Simulation summary

tetragonal AgSc3Mg2 [P4/mmm, No. 123] was studied in PET-OMat-S (machine-learned potential), where its volume equals 22.1 Å³ per atom.
hexagonal Zn2CuLi [P63/mmc, No. 194] was studied in PBEsol, where its volume equals 14.2 Å³ per atom.
body-centered cubic K (+1% biaxial strain in the (001) plane) was studied in MACE-MPA-0 (machine-learned potential), where its volume equals 75.2 Å³ per atom. Measurements on unstrained K (Im-3m) find a volume of 71.77 Å³/atom (66 K, diffraction).
cubic Rh6Hf2C [Fm-3m, No. 225] was studied in r2SCAN, where its volume equals 14.1 Å³ per atom.
Within HSE06, orthorhombic Rh2W [Immm, No. 71] is found to have a volume of 14.2 Å³ per atom.
trigonal ZnVBaF6 [P312, No. 149] was studied in HSE06, where its volume equals 16.0 Å³ per atom.
Within Stillinger-Weber (force field), tetragonal Cd3SeTe2 [P-4m2, No. 115] is found to have a volume of 31.8 Å³ per atom.
orthorhombic BiBa4AsO8 [Cmmm, No. 65] (+1.5% uniaxial strain along [100]) was studied in MACE-MPA-0 (machine-learned potential), where its volume equals 17.6 Å³ per atom.
Within HSE06, monoclinic SnAg5 [C2, No. 5] (-1% biaxial strain in the (100) plane) is found to have a volume of 18.4 Å³ per atom.
monoclinic ordered Ge1.5Si1.5C [Cm, No. 8] was studied in PBEsol, where its volume equals 15.4 Å³ per atom.
orthorhombic Zn4YCa [Immm, No. 71] was studied in r2SCAN+SOC, where its volume equals 20.5 Å³ per atom.
Within r2SCAN, monoclinic SnAu [P21/m, No. 11] is found to have a volume of 22.1 Å³ per atom. Experiment gives SnAu (P63/mmc) a volume of 22.35 Å³/atom (diffraction).
tetragonal CdLi2SiSe4 [I-4, No. 82] was studied in HSE06, where its volume equals 24.3 Å³ per atom.
Within PBEsol+D3(BJ), cubic SnInP [F-43m, No. 216] is found to have a volume of 25.5 Å³ per atom.
Within HSE06, Si2ZrTiO8 [Imm2] is found to have a volume of 9.6 Å³ per atom.
Within PET-OMat-S (machine-learned potential), orthorhombic ZrHgCu2Se2Te2 [Fmm2, No. 42] is found to have a volume of 27.9 Å³ per atom.
Within LDA, In2IClBr4 [P1] is found to have a volume of 30.6 Å³ per atom.
Within r2SCAN, tetragonal ordered HgSe0.5S0.5 [P-4m2, No. 115] is found to have a volume of 27.9 Å³ per atom.
Within MACE-MPA-0 (machine-learned potential), Mg2Rh4ZnSi [P4/mmm] is found to have a volume of 14.0 Å³ per atom.
Within PET-OMat-S+D3(BJ) (machine-learned potential), tetragonal VPO5 [P4/nmm, No. 129] is found to have a volume of 11.8 Å³ per atom. Experiment gives VPO5 (Pnma) a volume of 11.87 Å³/atom (diffraction).
Within r2SCAN, MgGa2Se4 [I-42m] is found to have a volume of 25.3 Å³ per atom.
Within PBEsol, trigonal Ga2CdPt2 [P-3m1, No. 164] is found to have a volume of 17.4 Å³ per atom.
Within PET-OMAD-S (machine-learned potential), hexagonal AgBaP [P63/mmc, No. 194] is found to have a volume of 25.2 Å³ per atom. As measured, it has a volume of 25.76 Å³/atom (diffraction).
trigonal GeSi2 [P-3m1, No. 164] (-3% biaxial strain in the (0001) plane) was studied in Tersoff (force field), where its volume equals 19.9 Å³ per atom.